{"formula": "InGaAsSb", "sg": "P3m1", "xc": "PET-OMat-S (machine-learned potential)", "formation energy from the elements [eV atom⁻¹]": -0.12}
{"formula": "hafnium molybdenum silicide HfMoSi", "sg": "Pnma", "case": "(010) face, 5.2 Å thick layer", "xc": "PET-OMat-S (machine-learned potential)", "E_surf [J m-2]": 2.56}
{"formula": "lithium silver oxide LiAg3O2", "sg": "Ibam", "case": "neutral Li-site vacancy, supercell size: 24 atoms", "xc": "DFT-PBE", "mean outward NN displacement Δr around the defect [Å]": 0.238, "largest displacement magnitude among host-lattice atoms [Å]": 0.308}
{"formula": "VMn", "sg": "Pm-3m", "case": "(110) surface, 4.0 Å film", "xc": "DFT (LDA)", "remark": "doubtful", "avg. NN distance r_NN [Å]": 2.279, "film thickness (nucleus to nucleus) [Å]": 1.911, "shortest interatomic distance [Å]": 2.279}
{"formula": "(11-20) KO3Cl phase II surface", "sg": "R3m", "case": "11.4 Å thick layer", "xc": "DFT-PBE", "calculated band gap [eV]": 5.38, "experimental value": "bulk KO3Cl (P21/m): band gap 8.0 eV (reflection and photoemission yield spectra)"}
{"formula": "hexagonal GaTe", "case": "two-dimensional structure, 3 monolayers", "xc": "r2SCAN+D3(BJ)", "electron affinity [eV]": 4.00}
{"formula": "Hf1 O4 Si1", "sg": "F-43m", "case": "Ga substituting for Si, substituted fraction x = 1/4", "xc": "DFT (r2SCAN)", "net spin magnetization integrated over the cell [μ_B]": 1, "largest local spin magnetic moment μ_spin [μ_B]": 0.114}
{"formula": "Fe2CoPd", "sg": "P4/mmm", "case": "(110) surface, 7.8 Å film", "xc": "EAM (force field)", "E_surf [J m-2]": 1.74}
{"formula": "As1 Bi2 I4 S4 Sb1", "sg": "Pm", "xc": "PBE+D3", "electron effective mass m* [m0]": 0.33}
{"formula": "zinc oxide ZnO", "case": "(10-10) face, 11.2 Å thick layer", "xc": "SevenNet-l3i5 (machine-learned potential)", "E_surf [J m-2]": 0.85}
{"formula": "SrAu5 intermetallic", "sg": "P6/mmm", "xc": "revPBE", "remark": "doubtful: it includes the strain energy of another functional's geometry", "formation energy from the elements [eV atom⁻¹]": -0.45}
{"formula": "(100) tetragonal LaOCl surface", "sg": "P4/nmm", "case": "4.1 Å thick layer", "xc": "DFT-PBE", "electron affinity [eV]": 2.09}
{"formula": "ordered In0.5Al0.5Sb", "sg": "P-4m2", "case": "neutral Sb-site vacancy, pure-element reservoirs, 32-atom supercell", "xc": "DFT (r2SCAN)", "remark": "doubtful", "formation energy [eV]": 3.12}
{"formula": "(0001) hexagonal Na3Bi surface", "sg": "P6_3/mmc", "case": "8.4 Å thick layer", "xc": "DFT (LDA)", "calculated band gap [eV]": 0.00, "experimental value": "Na3Bi (6-layer polytype, P63/mmc): band gap 0.07 eV (film, 3 layers, 4.5 K, scanning tunnelling spectroscopy)"}
{"formula": "gallium arsenide GaAs", "sg": "P6_3/mmc", "case": "(11-20) face, 7.5 Å thick layer", "xc": "DFT-PBE", "mean density of states in a window of roughly ±0.4 eV centred on E_F [states/eV per atom]": 0.451}
{"formula": "Cu", "case": "Zn at a substitutional site, substituted fraction x = 1/27", "xc": "LDA (VWN)", "remark": "doubtful: the k-mesh, or the interpolation on it, may be too coarse", "mean density of states in a window of roughly ±0.4 eV centred on E_F [states/eV per atom]": 0.323}